r2SCAN meta-GGA predicts that K2MnSe2 in Ibam has an elastic shear modulus of 11 GPa and a Young modulus of 28 GPa.
r2SCAN meta-GGA predicts that Cs2 F5 Sb1 in Cmcm has an electronic part of the relative permittivity at the r²SCAN level of 2.49.
r2SCAN meta-GGA predicts that Nd3Ni2Ga3 intermetallic in Cmcm has a ρ of 7.56 g cm⁻³, an energy above the convex hull of competing phases of 36 meV atom⁻¹ and a density of states at the Fermi energy of 0.79 per eV per atom.
the study of a defect (r2SCAN+rVV10, against HSE06's band edges) gives interstitial Be in Hg3 S2 Se1 in Cc a defect formation enthalpy at mid-gap EF under the growth conditions most favourable to the defect of 0.38 eV and an interstitial E_f at EF = Eg/2 (elemental chemical potential) of -1.62 eV.
r2SCAN meta-GGA predicts that the (0001) surface of K1 O6 Sb1 Te1 in P-31c has a VBM depth below vacuum of 5.88 eV.
r2SCAN+rVV10 predicts that BaLa2Te3 in P-3m1 has a magnetic moment of 0.00 μB/atom.
r2SCAN+rVV10 predicts that the (110) surface of Ag2 Hg1 S2 Sn1 Te2 in C2 has a surface energy σ of 0.40 J/m².
r2SCAN meta-GGA gives the (31-2) surface of Mn6AlSi in C2/m a surface energy σ of 1.67 J/m².
r2SCAN+rVV10 gives Ga1 N4 P1 Zn2 in Pmn21 an elastic shear modulus of 107 GPa and a Young modulus of 272 GPa.
HSE06+D3 gives strontium silver tin selenide (SrAg2SnSe4) in I222 a magnetic moment of 0.00 μB/atom.
r2SCAN meta-GGA gives the (310) surface of YZr4N4 in I4/m a molecular H2 adsorption energy (DFT, r2SCAN) of -0.19 eV.
r2SCAN meta-GGA gives barium copper telluride (BaCu2Te2) in Pnma a V/N of 25.9 Å3/atom.
HSE06, as a correction to r2SCAN+rVV10 gives the (001) surface of silver tantalum oxide (AgTaO3) in C2/m (remark: about 1.4 eV more on a face of like energy) an ionization energy I from DFT-HSE06 of 6.48 eV and a depth of the HSE06 conduction band edge below the vacuum level at the most stable surface of 3.24 eV.
DFT (PBEsol) predicts that rhodium silicide (Rh5Si3) in Pbam has a V/N of 13.0 Å3/atom.
r2SCAN+rVV10 gives As3 Ga3 Mg1 Te1 in R3m a magnetic moment of 0.00 μB/atom.
r2SCAN meta-GGA predicts that D022-Mn3Ge in I4/mmm has a compression modulus of 87 GPa. Measurements on Mn3Ge (hexagonal kagome, antiferromagnetic, P63/mmc) find a bulk modulus of 65.9 GPa (single crystal, 300 K, resonant ultrasound spectroscopy).
r2SCAN meta-GGA predicts that hafnium zirconium carbide (HfZr3C4) in Pm-3m has an elastic shear modulus of 177 GPa and a Young modulus of 425 GPa.
r2SCAN meta-GGA gives Fe15RuPt40 intermetallic in P1 a V/N of 14.7 Å3/atom.
r2SCAN+rVV10 predicts that cobalt niobium telluride (Co2NbTe2) in Pnma has an E_exfol of 23.47 meV/Å².
r2SCAN+rVV10, without spin-orbit coupling, averaged at 300 K, over all directions predicts that Ga2 S2 Te1 in I41md has a ⟨mh*⟩ of 2.32 m_0.
r2SCAN meta-GGA gives the (103) surface of HfPdGa2 intermetallic in Pnma a surface energy σ of 1.68 J/m².
r2SCAN meta-GGA predicts that Pb2MgUO6 in P21/c has a V/N of 14.1 Å3/atom.
r2SCANh predicts that Ca7 Li1 O48 Si8 Te8 in P1 has a calculated energy gap of 1.46 eV.
r2SCAN+rVV10 predicts that As1 Nb1 O5 in P4/n has a ρ of 4.79 g cm⁻³, an energy above the convex hull of competing phases of -50 meV atom⁻¹ and a cohesive energy of the solid of 5.56 eV per atom.